MoW2Se6 (space group P-6m2), +1.5% (0001) biaxial strain / r2SCAN+D3(BJ) / m_h* (harmonic average over directions) 0.833 m₀ / elastic strain energy 6.430 meV/atom / direction-averaged in-plane stress σ_ip (positive for tension) 3.271 GPa
AlCu4 (space group P213), +2% (001) biaxial strain / r2SCAN / direction-averaged in-plane stress σ_ip (positive for tension) 3.207 GPa
L11 PtCu (space group R-3m) / LDA / Debye temperature Θ_D from the average sound velocity 341.9 K; vs experiment: Debye temperature 314 K (from the low-temperature heat capacity, on a sample with 50.44 at.% Pt)
RbLi3Ta4O12 (space group Im-3) / SevenNet-l3i5 (machine-learned potential) / formation enthalpy -2.63 eV/atom
Al2GaIn2As5 (space group I-4m2) / r2SCAN / m_h* (harmonic average over directions) 0.161 m₀ / polycrystalline shear modulus in the Voigt-Reuss-Hill approximation 37.86 GPa / VRH-averaged elastic modulus E 95.76 GPa / elastic stiffness c11 126.4 GPa / elastic stiffness c12 26.45 GPa
Au2RbPSe4 (space group I222), +2.25% (001) biaxial strain / HSE06 / lattice strain Δd/d_0 of the (001) planes -1.547 %
KHgPS4 (space group I-4) / BEEF-vdW / cell volume per atom 31.7 A^3/atom
Hf3C2N (space group P-3m1) / optPBE-vdW / formation enthalpy -1.40 eV/atom
Zr2LaKO6 (space group Amm2) / SCAN / formation enthalpy -3.58 eV/atom
CoTaBaO6 (space group P312) / HSE06 / net magnetization 0.22 μB per atom
UAl3 (space group Pm-3m) / PBEsol (remark: not the ground state; doubtful) / average v_F 1.925 10⁵ m/s
Ti2Co3Ir (space group R-3m) / r2SCAN / unit-cell edge length a 4.690 angstrom / lattice parameter c 12.14 angstrom / ρ_calc 10.02 g/cm³ / mean nearest-neighbour (NN) spacing 2.500 angstrom / shortest bond length from Ti to its first coordination sphere 2.764 angstrom / maximum first-shell bond length around titanium 2.929 angstrom
PbGaMg4 (space group R-3m) / r2SCAN / DOS within ~0.4 eV of E_F 0.344 states/eV per atom / energy relative to the P4/mmm ordering -1.664 meV/atom
BiIn3Cu2 (space group Fmm2) / PET-OMat-S (machine-learned potential) / cell volume per atom 21.6 A^3/atom
C8H5ClN4 (space group P-1), +1% (001) biaxial strain / r2SCAN (remark: doubtful) / effective mass of electrons 3.60 m₀
Zr2Cu (space group I4/mmm) / PBEsol / cell volume per atom 18.7 A^3/atom; vs experiment: volume 19.33 Å³/atom (diffraction)
In2FeS4 (space group I-4), -1.5% (110) biaxial strain / r2SCAN / lattice parameter c 10.83 angstrom / ρ_calc 4.105 g/cm³ / mean nearest-neighbour (NN) spacing 2.369 angstrom / shortest bond length from Fe to its first coordination sphere 2.325 angstrom / maximum first-shell bond length around iron 2.332 angstrom / lattice strain Δd/d_0 of the (110) planes 0.830 %; vs experiment: unstrained In2FeS4 (indite, Fd-3m): density 4.59 g/cm³ (given as specific gravity)
CO2 (space group P42/mnm), under 4 GPa pressure / DSH / absorption index k at 589 nm 0.000 / absorption index k at 193 nm 0.000
ZnAsP (space group I212121) / PET-OMat-S (machine-learned potential) / minimum optical phonon frequency ω_min at the Γ point (imaginary modes negative) 74.43 cm-1
Bi2Sc2TeSe (space group P4mm) / r2SCAN / DOS within ~0.2 eV of E_F 0.129 states/eV per atom
Cs2GeClBr3 (space group Immm), -1% (001) biaxial strain / SCAN+rVV10 / m_h* (harmonic average over directions) 0.154 m₀ / elastic strain energy 1.122 meV/atom / direction-averaged in-plane stress σ_ip (positive for tension) -0.513 GPa
B6NP5 (space group Pmm2), +1.5% (001) biaxial strain / r2SCAN+D4 / optical absorption threshold at 10 per micron 3.737 eV / power reflection coefficient at 589 nm 26.48 % / refractive index n (λ = 589 nm) 3.119 / absorption index k at 589 nm 0.044 / refractive index n (λ = 193 nm) 4.002 / absorption index k at 193 nm 3.038
rock-salt HgTe (space group Fm-3m), at 2 GPa / r2SCAN / cell volume per atom 27.4 A^3/atom; vs experiment: HgTe (F-43m) at ambient pressure: volume 33.50 Å³/atom (diffraction)
Hf2AgCuK2Te6 (space group Amm2) / r2SCAN / cell volume per atom 30.1 A^3/atom